{"compound": "SnGeSi4N8", "space_group": "Pm", "method": "GFN1-xTB (tight binding)", "B0 [GPa]": 137}
{"compound": "B4 magnesium selenide", "method": "WC", "theoretical largest spacing between adjacent energy levels near the Fermi level [eV]": 2.712, "theoretical energy of the lowest unoccupied state relative to the highest occupied state [eV]": 2.712, "measured": "MgSe (zinc blende, F-43m): band gap 4.05 eV (300 K)"}
{"compound": "Sr2Pd2Ag", "space_group": "P4/mbm", "system": "(100) surface, 14.8 Å film", "method": "TM", "density of states within about 0.2 eV of the Fermi energy [states/eV per atom]": 0.426}
{"compound": "orthorhombic manganese selenate", "space_group": "Pnma, orthorhombic", "system": "N(O) (2-fold site), N doping level: 6.25%", "method": "r2SCAN", "remark": "not the ground state", "net μ_spin per cell [μB]": 19, "maximum local spin moment [μB]": 4.334}
{"compound": "tetragonal La4CuZn(110)", "space_group": "P4/mmm, tetragonal", "system": "7.9 Å thick film", "method": "r2SCAN+SOC", "density of states within about 0.2 eV of the Fermi energy [states/eV per atom]": 1.008}
{"compound": "Ba2SnBi2", "space_group": "C2/m", "method": "PET-OMat-S+D3(BJ) (machine-learned potential)", "E_f [eV per atom]": -0.69}
{"compound": "LaTi3O7", "space_group": "P21/m", "system": "Cl substituting for O (site 5 of 7), 1 in 28", "method": "PBEsol", "density of states within about 0.4 eV of the Fermi energy [states/eV per atom]": 0.398}
{"compound": "monoclinic Ir4Si5", "space_group": "P2_1/m, monoclinic", "system": "Cd(Ir) (next to 3 Ir and 7 Si), substituted fraction x = 1/16", "method": "PBEsol", "energy of substitution [eV]": 3.45}
{"compound": "Ag2Cu4BiAsSe8", "space_group": "Amm2", "method": "LDA", "density of states within about 0.4 eV of the Fermi energy [states/eV per atom]": 0.475}
{"compound": "Ni4AuGa3", "space_group": "P4/mmm", "method": "PBEsol", "density of states within about 0.4 eV of the Fermi energy [states/eV per atom]": 0.495}
{"compound": "BaRu2O6", "space_group": "Pbam", "method": "r2SCAN", "mean atomic volume [Å³/atom]": 12.8}
{"compound": "TeSeO4", "space_group": "Ima2", "method": "HSE06", "E_f [eV per atom]": -0.86}
{"compound": "tetragonal ReOCl4", "space_group": "I4, tetragonal", "system": "S(O), substituted fraction x = 1/5", "method": "TASK", "net μ_spin per cell [μB]": 5, "maximum local spin moment [μB]": 1.002}
{"compound": "δ-Pd2Al3", "space_group": "P-3m1, trigonal", "system": "Ta(Al) (6-fold site), substituted fraction x = 1/27", "method": "r2SCAN+SOC", "density of states within about 0.4 eV of the Fermi energy [states/eV per atom]": 0.241}
{"compound": "trigonal MgH6Cu3O6Cl2", "space_group": "P-3m1, trigonal", "method": "r2SCAN+D4", "maximum local spin moment [μB]": 0.671}
{"compound": "Rh3Bi2Se2", "space_group": "C2/m", "method": "BLYP", "density of states within about 0.4 eV of the Fermi energy [states/eV per atom]": 0.503}
{"compound": "Ca2Cu2Ga", "space_group": "C2/c", "method": "vdW-DF2", "remark": "doubtful: it includes the strain energy of another functional's geometry", "E_f [eV per atom]": -0.36}
{"compound": "monoclinic Mo4Pd3Pt5", "space_group": "C2, monoclinic", "method": "AM05", "remark": "doubtful: it includes the strain energy of another functional's geometry", "E_f [eV per atom]": -0.31}
{"compound": "hexagonal LiO", "space_group": "P63/mmc", "system": "Ge substituting for Li (site 2 of 2), 1 in 16", "method": "BLYP+U+SOC", "net μ_spin per cell [μB]": 3, "maximum local spin moment [μB]": 0.283, "magnitude of the largest atomic orbital magnetic moment [μB]": 0.011}
{"compound": "orthorhombic Sr2PdAuIn4", "space_group": "Amm2, orthorhombic", "method": "r2SCAN", "a [Å]": 7.850, "cell parameter along the b axis [Å]": 4.579, "c lattice constant [Å]": 11.24, "crystal density [g/cm³]": 7.706, "mean nearest-neighbor separation [Å]": 2.904, "shortest nearest-neighbor distance [Å]": 2.793}
{"compound": "tetragonal CaPd4P2(001)", "space_group": "P4_2/mnm, tetragonal", "system": "5.5 Å thick film", "method": "PBEsol", "surface energy per unit area [J m⁻²]": 1.41}
{"compound": "cubic SrPtIn(001)", "space_group": "P2_13, cubic", "system": "14.0 Å thick film", "method": "HISS", "density of states within about 0.2 eV of the Fermi energy [states/eV per atom]": 0.406}
{"compound": "tetragonal FeRhPd", "space_group": "P4/nmm, tetragonal", "method": "LDA", "density of states within about 0.2 eV of the Fermi energy [states/eV per atom]": 1.147, "spin polarization around the Fermi energy [%]": 6.18, "maximum local spin moment [μB]": 2.544}
{"compound": "As5Te7I", "space_group": "P1", "system": "Se substituting for As (site 1 of 5), 1 in 10", "method": "LDA", "theoretical energy of the lowest unoccupied state relative to the highest occupied state [eV]": 0.000}
{"compound": "m-lanthanum vanadate", "method": "DD-RSH-CAM", "theoretical largest spacing between adjacent energy levels near the Fermi level [eV]": 6.909, "theoretical energy of the lowest unoccupied state relative to the highest occupied state [eV]": 6.909, "measured": "band gap 3.5 eV (monoclinic monazite, powder)"}
{"compound": "rhombohedral CaLa3Pt8", "space_group": "R3m, rhombohedral", "system": "neutral La(Pt) (site 4 of 4), 48-atom simulation cell, with respect to the elemental phases", "method": "PBEsol", "remark": "doubtful", "formation enthalpy [eV]": 2.65}
{"compound": "Au3In4Sb2", "space_group": "Immm", "system": "(010) surface, 4.7 Å film", "method": "HSE06", "remark": "doubtful", "density of states within about 0.2 eV of the Fermi energy [states/eV per atom]": 0.262}
{"compound": "trigonal Ra2SrPo3(10-10)", "space_group": "P-3m1, trigonal", "system": "17.4 Å thick film", "method": "HISS", "IP [eV]": 4.78}
{"compound": "hexagonal Cu3Sn2Bi", "space_group": "P6_3/mmc, hexagonal", "method": "AM05", "density of states within about 0.4 eV of the Fermi energy [states/eV per atom]": 0.398}
{"compound": "LiFeSi2O6", "space_group": "C2/c", "system": "(110) surface, 12.6 Å film", "method": "HLE16", "remark": "not the ground state", "maximum local spin moment [μB]": 4.008}
{"compound": "Sc2Ga8Al", "space_group": "P4/mmm", "system": "neutral Al-on-Ga antisite (site 3 of 3), 44-atom cell", "method": "MGGAC", "density of states within about 0.4 eV of the Fermi energy [states/eV per atom]": 0.326}
{"compound": "tantalum(IV) sulfide", "system": "Bi(S) in a sheet, substituted fraction x = 1/24", "method": "r2SCAN", "a [Å]": 3.393, "vertical height h between the lowest and highest atoms [Å]": 3.759, "average of the 3 shortest interatomic distances from the doping site [Å]": 2.908, "relative variation of the area per atom [%]": 0.507}